{"formula": "AlB4N4P", "sg": "R3m", "xc": "PBE", "mean atomic volume [A^3/atom]": 8.0}
{"formula": "Pt3PdSi4", "sg": "Pm", "xc": "LAK", "mean atomic volume [A^3/atom]": 15.4}
{"formula": "Tl2BiSbTe4", "sg": "No. 12", "xc": "PET-MAD-S 1.6 (machine-learned potential)", "mean atomic volume [A^3/atom]": 35.0}
{"formula": "SC16 AlAs", "xc": "SCAN", "mean atomic volume [A^3/atom]": 21.0, "experiment": "AlAs (F-43m): volume 22.67 Å³/atom (diffraction)"}
{"formula": "LiAlSn2P4", "sg": "No. 82", "case": "pressure: 1.5 GPa", "xc": "PBE", "mean atomic volume [A^3/atom]": 22.9}
{"formula": "TiW2TaSi4", "sg": "Pmm2", "xc": "SevenNet-l3i5 (machine-learned potential)", "mean atomic volume [A^3/atom]": 15.0}
{"formula": "ordered BaZr0.5Ti0.5O3", "sg": "No. 25", "case": "biaxial ε∥ = +2%, (001) plane", "xc": "PET-MAD-S 1.6 (machine-learned potential)", "mean atomic volume [A^3/atom]": 14.3}
{"formula": "tetragonal SnO", "case": "biaxial ε∥ = +3%, (001) plane", "xc": "PBE+D3(BJ)", "mean atomic volume [A^3/atom]": 18.1, "experiment": "unstrained SnO (P4/nmm): volume 17.48 Å³/atom (diffraction)"}
{"formula": "NiAs-type MgTe", "sg": "P63/mmc", "case": "at 3 GPa", "xc": "PBE+D3", "mean atomic volume [A^3/atom]": 24.6, "experiment": "MgTe (P63mc) at ambient pressure: volume 33.00 Å³/atom (diffraction)"}
{"formula": "ZnSnPAs", "sg": "No. 24", "case": "biaxial ε∥ = +1%, (001) plane", "xc": "PBE", "mean atomic volume [A^3/atom]": 25.0}
{"formula": "ZrMoC2", "sg": "No. 123", "case": "biaxial ε∥ = -0.75%, (001) plane", "xc": "PBEsol", "mean atomic volume [A^3/atom]": 11.1}
{"formula": "ordered CoGe0.25Si0.75", "sg": "No. 146", "case": "pressure: 5 GPa", "xc": "GFN1-xTB (tight binding)", "mean atomic volume [A^3/atom]": 11.3}
{"formula": "NiAl2", "sg": "No. 12", "case": "biaxial ε∥ = -2.25%, (001) plane", "xc": "PBEsol", "mean atomic volume [A^3/atom]": 12.9}
{"formula": "In2Se", "sg": "No. 224", "xc": "PBEsol", "mean atomic volume [A^3/atom]": 49.1}
{"formula": "tausonite (SrTiO3)", "xc": "PBEsol", "mean atomic volume [A^3/atom]": 11.8, "experiment": "volume 11.91 Å³/atom (diffraction)"}
{"formula": "YCd4PO4", "sg": "No. 123", "xc": "LDA", "mean atomic volume [A^3/atom]": 15.8}
{"formula": "LaYNi2O6", "sg": "No. 26", "xc": "PBE+U", "mean atomic volume [A^3/atom]": 11.4}
{"formula": "YInGa2O6", "sg": "No. 146", "xc": "WC", "mean atomic volume [A^3/atom]": 11.6}
{"formula": "CdSc2S4", "sg": "I-4", "xc": "SevenNet-l3i5 (machine-learned potential)", "mean atomic volume [A^3/atom]": 28.1}
{"formula": "ordered Hf0.5Ti0.5B", "sg": "No. 11", "case": "biaxial ε∥ = -1%, (001) plane", "xc": "LDA", "mean atomic volume [A^3/atom]": 11.2}
{"formula": "Al2B2N3Sb", "sg": "No. 38", "case": "pressure: 6 GPa", "xc": "LDA", "mean atomic volume [A^3/atom]": 12.8}
{"formula": "BaFe2ZrO6", "sg": "No. 123", "xc": "rigid-ion Morse (force field)", "mean atomic volume [A^3/atom]": 11.5}
{"formula": "Sn2GePb", "sg": "No. 115", "xc": "PBE", "mean atomic volume [A^3/atom]": 34.8}
{"formula": "Ga2AlN3", "sg": "Imm2", "case": "-1% uniaxial strain along [010]", "xc": "PET-OMat-S (machine-learned potential)", "mean atomic volume [A^3/atom]": 11.3}